SrZrAs2 in R-3m, neutral Zr-on-Sr antisite, 28-atom cell, from the pure elements
functional: LDA
remark: doubtful: it includes the strain energy of another functional's geometry
formation energy: 1.23 eV

B2NP in P3m1, (11-20) surface, 7.2 Å film
functional: LDA
calculated bandgap energy: 0.97 eV

Ga2AlB2P5(11-20) slab in R3m, 3.6-Å-thick slab
functional: PBE
ionization potential: 5.45 eV

WGeSi(1 1 0) slab in I4mm, 9.3-Å-thick slab
functional: PET-MAD-S 1.6 (machine-learned potential)
E_surf: 1.77 J/m2

Ge3Si in P3m1, neutral Ge vacancy (site 2 of 9), 48-atom cell
functional: PBE
remark: doubtful
net spin magnetisation per cell: 0.214 μ_B
highest spin moment of any atom: 0.131 μ_B

Fe3Al (triiron aluminide) in Fm-3m, (1 1 0) face, 8.1-Å-thick slab
functional: LDA
WF: 5.01 eV

Ti2CuAl in Pmmm, neutral Al(Cu), supercell of 32 atoms
functional: WC
density of states N(E) averaged over approximately EF ± 0.4 eV: 0.899 states/eV per atom

1T-NiTe2 in P-3m1, (10-10) surface, 10.0 Å film
functional: LDA
calculated bandgap energy: 0.00 eV
experimental value: bulk NiTe2 (P-3m1): band gap 0 eV (a metal, no gap)

2H-WSe2 in P63/mmc, neutral W-on-Se antisite, 24-atom cell
functional: HSE06
calculated maximum bandgap in the neighbourhood of the Fermi energy: 0.647 eV
calculated highest occupied to lowest unoccupied eigenvalue gap: 0.000 eV
experimental value: undoped WSe2 (P63/mmc): band gap 1.23 eV

HfSiC2 in P3m1
functional: GLLB-SC
CBM effective mass: 0.40 m₀

GeSi5N8 in I-4, Ce substituting for Si (site 2 of 2), 1 in 10
functional: revTPSS
remark: doubtful: it includes the strain energy of another functional's geometry
energy of substitution: 0.59 eV

ordered W0.5Mo0.5N in P6_3/mmc
functional: PET-OMat-S (machine-learned potential)
bulk modulus B0: 369 GPa

FeAs2 (iron diarsenide) in Pnnm
functional: PBE
calculated bandgap energy: 0.29 eV
experimental value: band gap 0.2 eV (marcasite, single crystal, electrical resistivity)

ordered Ca0.5Sr0.5F2(11-20) slab in R-3m, 7.9-Å-thick slab
functional: HSE06@PBE
calculated bandgap energy: 7.62 eV

LaOI (lanthanum oxyiodide) in P4/nmm, ultrathin sheet, 1-layer-thick film
functional: PBE+D3(BJ)
cleaving energy: 0.32 J/m2

δ-titanium mononitride(0 0 1) slab, 8.4-Å-thick slab
functional: LDA
density of states N(E) averaged over approximately EF ± 0.2 eV: 0.508 states/eV per atom